Computed values

BaTiF6 in R-3m was studied in r2SCAN+rVV10, where its magnetic moment per atom equals 0.0 μ_B/atom.
CaAl in Pm3̄m was studied in r2SCAN, where its E_f equals -0.2 eV atom⁻¹.
lithium tetrafluoroaluminate in Cmc2₁ was studied in r2SCAN, where its volume equals 11 Å³ per atom.
Within r2SCAN, of the electrons alone, at long wavelengths, AgScS2 in C2221 is found to have a double refraction of 0.162 and a refractive index n of 2.838.
Within r2SCAN+D4, Ga₂PSCl in P3m1 is found to have a m*_DOS,e of 0.27 m0, a minimum energy separation to the next conduction band for states near the CBM of 1.88 eV, a lightest principal electron mass of 0.21 m0, a maximum directional electron effective mass of 0.55 m0, an interband spacing to the next-higher band at the electron band edge of 1.97 eV and a DOS effective mass m_d* for holes of 2.14 m0.
Within r2SCAN+rVV10, tetragonal CsAuCl₃ perovskite in I4/mmm is found to have a static ε_r of 14.
Within r2SCAN+rVV10, Mg₂P₂Se₆ in P3̄1m is found to have an E_f of -0.7 eV atom⁻¹.
Within HSE06, RbSrBi in Pnma is found to have a calculated direct band gap of 1.29 eV.
Within r2SCAN+rVV10, LiSc₂Cu₃P₄ in P3m1 is found to have an E_f of -0.8 eV atom⁻¹.
KSnSb in P6₃mc was studied in r2SCAN, where its D_calc equals 4.21 g/cm^3, its ΔE vs. competing phases equals -40 meV/atom and its E_coh per atom equals 2.66 eV atom⁻¹.
CsSbF6 in R-3 was studied in r2SCAN, where its D_calc equals 4.23 g/cm^3, its ΔE vs. competing phases equals -99 meV/atom and its E_coh per atom equals 3.86 eV atom⁻¹.
Within r2SCAN+D4, Lu₂CI₂ in R3̄m is found to have a m*_DOS,e of 1.96 m0, a minimum energy separation to the next conduction band for states near the CBM of 2.90 eV, a lightest principal electron mass of 0.33 m0, a maximum directional electron effective mass of 5.91 m0, an interband spacing to the next-higher band at the electron band edge of 3.49 eV and a DOS effective mass m_d* for holes of 1.39 m0.
bismuth selenide in C2/m was studied in r2SCAN+rVV10, where its volume equals 29 Å³ per atom. As measured, Bi2Se3 (R-3m) has a volume of 28.38 Å³/atom (diffraction).
Within r2SCAN, Cs2LiAlF6 in R-3m is found to have an E_f of -3.4 eV atom⁻¹.
hafnium monohydride in P4₂/mmc was studied in PBEsol, where its D_calc equals 12.29 g/cm^3 and its electronic DOS g(E_F) equals 0.39 per eV per atom.
Within r2SCAN, Sr₂Mg₃Zn in P6₃/mmc is found to have a magnetic moment per atom of 0.0 μ_B/atom.
Hg₃Sb₂OF₆ in C2 was studied in r2SCAN with independent particles and HSE06's gap, where absorption reaches 1 per μm (remark: by direct transitions alone, 0.04 eV above the indirect gap), where its absorption onset (α = 1 μm⁻¹) equals 3.08 eV.
Within r2SCAN, Na₃AlTa₂O₈ in Pmc2₁ is found to have a volume of 12 Å³ per atom.
Within a relaxation time of 10 fs in r2SCAN with spin-orbit coupling, titanium triselenide in Cmcm (temperature: 600, doping: 21) is found to have a peak thermoelectric power factor (PF) for electrons at 600 K with a constant relaxation time of 10 fs of 85.8 μW/(cm K²) and a power factor S²σ at optimal hole doping at 600 K for a relaxation time of 10 fs of 19.3 μW/(cm K²).
Within r2SCAN+rVV10, CuZrTaSe₅ in Cmc2₁ is found to have a D_calc of 6.36 g/cm^3, an E_coh per atom of 4.99 eV atom⁻¹ and an electronic DOS g(E_F) of 0.117 per eV per atom.
Within a learned potential, Bi(CO3)(OH) in Pna21 is found to have an energy above this phase of the lowest-lying other polymorph found by crystal structure prediction (both optimised with a machine-learned force field) of -54 meV/atom.
Within r2SCAN+rVV10, BaAl2TeI6 in P1 is found to have an E_f of -1.1 eV atom⁻¹.
Within anisotropic Eliashberg theory in PBEsol, Li₄H in Pm3̄m is found to have an anisotropic Eliashberg T_c of 16.0 K.
Within r2SCAN+rVV10, Cs2TlSbI6 in R-3 is found to have an electron effective mass m* of 0.37 m0.
Within crystal optics for second-harmonic generation (r2SCAN's bands, shifted to HSE06's gap), CsSbAsF₇ in P1 (wavelength: 1064) is found to have a Poynting-vector walk-off ρ (optimal PM direction, λ = 1064 nm) of 3.2 °, a birefringence (λ = 1064 nm) of 0.095 and a min. phase-matched λ_2ω of 256 nm.
Within r2SCAN+rVV10, LiCl3 in C2/m is found to have a ΔE vs. competing phases of 67 meV/atom.
Ta₂Ni₂Ru in I4/mmm was studied in r2SCAN, where its magnetic moment per atom equals 0.0 μ_B/atom.
Cu₂AuTaSe₄ in P4̄2m was studied in r2SCAN, where its volume equals 24 Å³ per atom.
paraelectric hexagonal YGaO₃ was studied in HSE06, where its calculated direct band gap equals 4.68 eV and its D_calc equals 5.57 g/cm^3.
NeHg₂SbF₆ in P1̄ was studied in r2SCAN+rVV10, where its E_f equals -1.8 eV atom⁻¹.
rock-salt SnTe in Fm-3m was studied in r2SCAN, where its E_f equals -0.3 eV atom⁻¹. Experiment gives SnTe (Fm-3m) a formation enthalpy of -59.4 kJ/mol.
Rb2SBr6 in Fm-3m was studied in r2SCAN+rVV10, where its calculated Kane energy at the minimum direct band gap equals 2.04 eV and its calculated absorption onset offset E_onset − E_g equals 0.39 eV.